tetragonal AlF4Tl (P4/mmm) | DFT-r2SCAN | V/N: 14.0 Å3/atom; vs experiment: volume 14.23 Å³/atom (diffraction)
orthorhombic InLaO3 (Imma) | DFT-r2SCAN | V/N: 14.1 Å3/atom; vs experiment: InLaO3 (Pnma): volume 13.97 Å³/atom (295 K, diffraction)
tetragonal Ba4N5Pu (I4) | DFT-r2SCAN | V/N: 20.2 Å3/atom
orthorhombic In6La5Mg (Immm) | DFT-r2SCAN | V/N: 29.5 Å3/atom
trigonal Cl6LiRuTl (P312) | r2SCAN+rVV10 | V/N: 25.7 Å3/atom
rhombohedral BaGaPd2 (R-3m) | DFT-r2SCAN | V/N: 23.6 Å3/atom
Sr2Au2BiAs (P-6m2) | r2SCAN+rVV10 | V/N: 26.9 Å3/atom
rhombohedral Au5SbSn4 (R-3m) | DFT-r2SCAN | V/N: 23.0 Å3/atom
trigonal Al8Ca3La (P3m1) | DFT-r2SCAN | V/N: 21.6 Å3/atom
BaGa4Te7 (Pmn21) | r2SCAN+rVV10 | V/N: 32.8 Å3/atom
monoclinic Ca3In7Ni4 (C2/m) | DFT-r2SCAN | V/N: 20.8 Å3/atom
monoclinic C10H8Br2Cl2CuN2 (P2_1/c) | r2SCAN+rVV10 | V/N: 12.4 Å3/atom
cubic Cu4PtTa (F-43m) | DFT-r2SCAN | V/N: 12.8 Å3/atom
triclinic C20H22AuF6N2O6Sb (P-1) | r2SCAN+rVV10 | V/N: 10.3 Å3/atom
RbPdNpSe3 (P21/m) | r2SCAN+rVV10 | V/N: 29.0 Å3/atom
monoclinic CsS3SmSn (P2_1/m) | r2SCAN+rVV10 | V/N: 32.2 Å3/atom
orthorhombic Mg14NiY (Amm2) | DFT-r2SCAN | V/N: 22.2 Å3/atom
orthorhombic CaLiS4U (Imma) | r2SCAN+rVV10 | V/N: 24.9 Å3/atom
GaAtCl (C2/m) | r2SCAN+rVV10 | V/N: 34.9 Å3/atom
ScMgB4 (P6/mmm) | DFT-r2SCAN | V/N: 9.8 Å3/atom
SmFe4Al8 (I4/mmm) | DFT-r2SCAN | V/N: 14.8 Å3/atom
monoclinic Cs3O6Rb2Re (C2/m) | DFT-r2SCAN | V/N: 20.5 Å3/atom
cubic Br6KRu (F-43m) | r2SCAN+rVV10 | V/N: 32.7 Å3/atom
trigonal ClHgInSe (P3m1) | r2SCAN+rVV10 | V/N: 31.6 Å3/atom